Calculated properties

Formula  Symmetry  Functional  Remark  Formation energy [eV/atom]  measured
ScAgIn2  Fm-3m  rSCAN  -  -0.24  -
In<sub>2</sub>IClBr<sub>4</sub>  P1  rVV10  -  -1.08  -
wurtzite BeS  -  r2SCAN+rVV10  -  -1.27  BeS (F-43m): formation enthalpy = -233 kJ/mol (298 K, thermochemical tables)
Pd<sub>7</sub>Te  Fm-3m  DFT-HSE06  doubtful: it includes the strain energy of another functional's geometry  -0.24  -